rock salt LiF, (110) plane strained biaxially by -1.6%; PET-OMat-S (machine-learned potential); E_strained − E_unstrained 1.858 meV per atom; half-trace of the in-plane stress tensor (compression negative) -2.312 GPa
Cd2HgZnTe4 (space group #8); WC; V/N 33.4 Å^3/atom
WMo2S5Te (space group #156); SevenNet-l3i5+D3(BJ) (machine-learned potential); GH 24.78 GPa; isotropic Young's modulus in the Voigt–Reuss–Hill (VRH) scheme 65.78 GPa; elastic tensor component C11 168.5 GPa; elastic tensor component C12 76.26 GPa; elastic tensor component C13 24.46 GPa; elastic tensor component C33 67.23 GPa
Cu2MnSiSe4 (space group #121); PBEsol; lowest ω_opt(Γ) (< 0 if imaginary) 50.08 1/cm
KICl2 (space group R-3m); r2SCAN; lowest ω_opt(Γ) (< 0 if imaginary) 16.56 1/cm
NiTe (space group #160), constrained to the PdTe lattice; HSEsol; calculated band gap Eg 0.00 eV
In5P2As3 (space group #8), pressurized to 6 GPa; HSE06; calculated lowest direct band-gap energy E_dir 1.206 eV; vs expt.: In5P2As3 (alloy, F-43m): band gap = 0.79 eV (film, 77 K, photoluminescence)
PbAt2 (space group #186); rVV10; electron effective mass m* 0.19 m0